Computed values

formula  space group  case  experiment  method  remark  result
ScYAlN3  P3m1  -  -  DFT (PBEsol)  -  E_form -1.63 eV atom⁻¹
ordered W0.5Mo0.5O3  Pmm2  at a pressure of 10 GPa  -  DFT (PBE)  -  V/N 13.5 Å^3/atom
Al4Cu2Ni3Pt  P3m1  (10-10) in-plane biaxial strain of +1%  -  PET-OMat-S (machine-learned potential)  -  V/N 14.1 Å^3/atom
CaCO3  Ama2  -1% biaxial strain in the (001) plane  unstrained CaCO3 (Ama2): volume = 12.22 Å³/atom (diffraction)  PET-OMat-S (machine-learned potential)  -  V/N 12.7 Å^3/atom
FeSbS4  Cm  under +4.5% shear between [010] and [001]  -  DFT-LDA  -  theoretical VBM–CBM gap 0.00 eV
TaPV2O10  Pm  -  -  r2SCAN meta-GGA  -  hole conductivity effective mass (directional harmonic mean) 4.484 mₑ
HfTi3O8  Cmmm  -  -  WC  doubtful  average electron effective mass 1.01 mₑ
NbTaSe3  P21/m  -  -  RPBE  -  DOS within ~0.2 eV of EF 0.443 states/eV per atom
tetradymite-type Sb2SeTe2  R-3m  (0001) in-plane biaxial strain of -1.6%  -  PBE+D3(BJ)  -  lowest optical phonon frequency at Γ (imaginary shown as negative) 49.49 cm^-1
MoHfCaO6  P312  -  -  r2SCAN meta-GGA  -  average electron effective mass 1.80 mₑ
ordered Si0.625Ge0.375  P-43m  at a pressure of 1 GPa  -  GFN1-xTB (tight binding)  -  lowest optical phonon frequency at Γ (imaginary shown as negative) 75.71 cm^-1
ordered Sn0.125Si0.375Ge0.5  P3m1  under +4.5% shear between [0001] and [1-100]  -  r2SCAN meta-GGA  -  DOS within ~0.2 eV of EF 0.066 states/eV per atom; strain energy 6.415 meV atom⁻¹; shear stress τ 1.967 GPa